Formula, Space group, System, Theory, Remark, Result, measured
MgCd2Hg2Se5, I-4m2, [110] axis strained uniaxially by -3.6%, HISS, -, mean atomic volume 28.0 A^3/atom, -
HgCu2Bi, Pmmn, -, WC, -, electronic density of states near the Fermi level (within about 0.2 eV) 0.340 states/eV per atom, -
In2GaAs2P, Cm, -, r²SCAN, -, conduction-band effective mass 0.04 mₑ, -
ZnIn2TiO6, R3, -, DFT-LDA, -, mean atomic volume 11.2 A^3/atom, -
Al3NAs2, I-4m2, external pressure of 4 GPa, LAK, -, mean atomic volume 17.5 A^3/atom, -
zircon-type YVO4, -, -, WC, -, calculated E_gap 2.89 eV, "band gap 3.8 eV (zircon, single crystal, optical absorption and reflectance)"
Mg3ZnCd2Cl6, C2/m, -, GGA-PBEsol, doubtful: it relaxed to a cell whose proportions differ from the given one's by over 8%, highest Γ-point phonon frequency of the simulation cell 374.8 cm-1; mixing energy relative to MgCdCl2 and MgZnCl2 in the R-3m structure -0.361 meV/atom, -
Li2TaBiO6, R3, -, rev-vdW-DF2, -, mean atomic volume 11.2 A^3/atom, -
WAlO4, Cmmm, [001] axis strained uniaxially by -4.5%, GGA-PBEsol, -, lowest Γ-point phonon frequency excluding acoustic modes (imaginary reported as negative) 139.4 cm-1, -
Cu2InAuSn2, P-4m2, -, HSE, -, mean atomic volume 20.4 A^3/atom, -
HfTi4S10, C2/m, -1.6% biaxial strain in the (001) plane, r²SCAN+rVV10, -, longest S–neighbour distance in the first coordination sphere 2.530 Å; relative change in the (001) interplanar spacing 1.459 %, -
Cd2HgZnSe4, Cm, -, WC, -, calculated smallest valence-to-conduction band gap at the same k-point 0.221 eV, -
AsNO, P-4, -, GGA-PBEsol, -, calculated smallest valence-to-conduction band gap at the same k-point 1.847 eV, -
CoNiSn2, P-3m1, -, GGA-PBEsol, -, mean atomic volume 16.6 A^3/atom, -
GaAlAsBi, R3m, -, GGA-PBEsol, -, formation enthalpy -0.08 eV per atom, -
AlYPd2, P4/mmm, -, GGA-PBEsol, -, mean atomic volume 17.1 A^3/atom, -
PdCuSn2, Fm-3m, -, rSCAN, -, formation enthalpy 0.01 eV per atom, -
SrFeIrP2, I-4m2, -, HSE, without LO-TO splitting, maximum zone-center phonon frequency (no LO-TO splitting) 419 cm-1, -
InAl3As3Bi, P3m1, -, r²SCAN, -, calculated smallest valence-to-conduction band gap at the same k-point 0.164 eV, -
MoTaC2, P3m1, -, HSE, -, formation enthalpy -0.03 eV per atom, -
MgAgSn, F-43m, -, PET-OMat-S (machine-learned potential), -, polycrystalline longitudinal sound velocity 3.540 km/s; polycrystalline shear wave velocity 1.630 km/s; Debye temperature from elastic constants 190.9 K, -
BeSe, P42/mnm, -, r²SCAN0, -, calculated E_gap 4.72 eV, BeSe (F-43m): band gap 4.2 eV
LaCuTe, P4/nmm, -, r²SCAN, -, calculated E_gap 0.00 eV, -
BeAlGaTe3Se, P1, -, DFT-LDA, doubtful: it includes the strain energy of another functional's geometry, mixing energy relative to BeAl2Te3Se and BeGa2Te3Se in the P1 structure 2.216 meV/atom, -